Computed values

| Crystal | Space group | System | Method | Remark | Result | lab value |
|---|---|---|---|---|---|---|
| tetragonal TlK₃O₂ | P4̄m2, tetragonal | - | HSE06 | - | calculated band gap E_g 1.63 eV | - |
| BaCd2As2 | I4/mmm | - | r2SCAN+rVV10 | - | average volume per atom 26.1 Å³/atom | - |
| tetragonal FeKP | P4/nmm, tetragonal | - | r²SCAN | - | E_compound − E_competing phases -34 meV/atom; DOS at the Fermi level 0.54 per eV per atom | - |
| rhombohedral Tm₂O₃ (thulia) | R3̄c, rhombohedral | - | HSE06 | 4f levels left out | calculated E_g (direct) 6.32 eV | Tm2O3 (Ia-3): band gap = 5.4 eV (optical edge) |
| Ta6MnNi2 | I4/mcm | no spin | r²SCAN | - | average volume per atom 15.5 Å³/atom | - |
| tetragonal Tc₃P | I4̄2m, tetragonal | - | r²SCAN | - | enthalpy of formation -0.38 eV per atom | - |
| monoclinic NaHS (sodium bisulfide) | P2₁/m, monoclinic | - | r2SCAN+rVV10 | - | calculated band gap E_g 3.97 eV | - |
| rhombohedral CdBaS₂ | R3̄m, rhombohedral | - | HSE06 under pressure (with r2SCAN's cells and pressures) | - | dE_g/d(ln V) (HSE06) -4.14 eV; HSE06 volume deformation potential of the minimum direct band gap -5.22 eV | - |
| BC8N | P3m1 | - | r2SCAN+rVV10 | - | average volume per atom 8.7 Å³/atom | - |
| orthorhombic Fe₈Mn₂C | Pmma, orthorhombic | - | r²SCAN | - | enthalpy of formation 0.04 eV per atom | - |
| orthorhombic SnPbSe₂ | Pmn2₁, orthorhombic | - | HSE06 | - | calculated band gap E_g 1.16 eV | - |
| rhombohedral indium zinc sulfide | R3m, rhombohedral | - | HSE06 | - | calculated E_g (direct) 1.10 eV | optical gap = 2.99 eV (from a fit that assumes a direct allowed transition, at 91 K, by optical absorption, on a single crystal) |
| ScCuSi | P63/mmc | - | r²SCAN | - | G 71 GPa; Young's modulus 175 GPa | - |
| B-tantalum(V) oxide | - | - | r2SCAN+U | - | magnetization M 0.00 μB per atom | - |
| orthorhombic HgAgSbSe₃ | Cmc2₁, orthorhombic | - | r2SCAN+rVV10 | - | density ρ 6.96 g/cm³; E_compound − E_competing phases 71 meV/atom; cohesive energy (E_coh) 2.64 eV per atom | - |
| Cu3PaS4 | P-43m | - | r²SCAN | - | density ρ 4.87 g/cm³; E_compound − E_competing phases 388 meV/atom; cohesive energy (E_coh) 4.28 eV per atom | - |